Calculated properties

* delafossite PdCoO2 (R-3m), (11-20) surface, 5.6 Å film: GGA-PBEsol E_vac − EF 4.7 eV [lab value: PdCoO2 (R-3m): work function = 7.8 eV (single crystal, (0001) face, scanning tunnelling microscopy)]
* MnNiP2S6 (C2), sheet, 2 layers: rev-vdW-DF2 E_vac − EF 5.4 eV
* Ge2 Si2 V1 W1 (Cmmm), (010) facet, t_film = 8.0 Å: GGA-PBE E_vac − EF 4.5 eV
* CoZnOS (P3m1), (11-20) surface, 6.9 Å film: DFT-LDA E_vac − EF 5.1 eV